Simulation summary

NbAu2 (P6/mmm) was studied in PET-MAD (a learned potential that was trained on r2SCAN), at its own relaxed structure and not DFT's, where its volume equals 17.3 Å³/atom. Measurements on it find a volume of 16.89 Å³/atom (diffraction). rock-salt AgBr (Fm-3m, No. 225) was studied in DFT (r2SCAN), where its formation energy equals -0.46 eV/atom. Experiment gives it a formation enthalpy of -100.37 kJ/mol (298 K). PrScO3 (Pnma) was studied in DFT-LDA, where its volume equals 12.6 Å³/atom. In the lab, it shows a volume of 13.01 Å³/atom (298 K, diffraction). cubic GeTe (Fm-3m, No. 225) was studied in r2SCAN+D4, where its lattice constant a equals 5.949 Å. In experiments on it, a = 5.996 Å (rock salt). Within r2SCAN0, BaO<sub>5</sub>Tm<sub>2</sub>Zn (Pnma, No. 62) (remark: 4f levels left out) is found to have a calculated least direct gap of 5.86 eV. baddeleyite-type HfO<sub>2</sub> (on the r2SCAN structure) was studied in PBE0, where its calculated least direct gap equals 6.52 eV. Measurements on it find a smallest direct gap of 5.61 eV (monoclinic, powder, 300 K, diffuse reflectance). Al<sub>5</sub>Co<sub>2</sub> (P6<sub>3</sub>/mmc, No. 194) was studied in BEEF-vdW, where its spin moment of Co equals 0.00 μB. Within DFT (r2SCAN), diamond-cubic Ge is found to have a volume of 22.8 Å³/atom. Experiment gives it a volume of 22.63 Å³/atom (diffraction). ClNbO<sub>8</sub>Pb<sub>2</sub>Se<sub>2</sub> (P2<sub>1</sub>, No. 4) was studied in HSE06+D3, where its volume equals 16.1 Å³/atom. In the lab, it shows a volume of 16.40 Å³/atom (293 K, diffraction). Within PBE+D3, Al<sub>2</sub>MnO<sub>4</sub> spinel (remark: D3 may have made this false) is found to have a spin moment of Mn of 3.84 μB. When Al2MnO4 (Fd-3m) is measured, the ordered moment is 3.3 μB (spinel, for Mn, neutron diffraction). Within PBEsol, Reuss's bound at 300 K, on the crystal relaxed again in that, ceria (CeO<sub>2</sub>) (Fm-3m, No. 225) is found to have a bulk modulus of 183 GPa. Experimentally, CeO2 (Fm-3m) has a bulk modulus of 230 GPa (cerianite, powder, isothermal, K' assumed 4, diamond anvil cell XRD). Within r2SCAN+U, HT-lithium cobaltate is found to have an elastic constant C33 of 246 GPa, an elastic constant C44 of 68.7 GPa and an elastic constant C66 of 150 GPa.